Calculated properties

HSEsol run on HfH2SeS [C2/m, #12] (remark: doubtful: it includes the strain energy of another functional's geometry) finished: mixing energy relative to HfH2Se2 and HfH2S2 in the C2/m structure = 1.937 meV/atom
r²SCAN run on AlGa6AsSb6 [Imm2, #44], +1% strain along [100], no Poisson relaxation finished: lowest Γ-point phonon frequency excluding acoustic modes (imaginary reported as negative) = 41.18 cm⁻¹
LDA run on ε-Bi2O3 finished: average volume per atom = 17.0 Å³/atom; vs observed: volume 17.62 Å³/atom (293 K, diffraction)
DD-PBE0 run on MgSnSe2 [P6_3mc, #186] finished: calculated direct band gap = 2.133 eV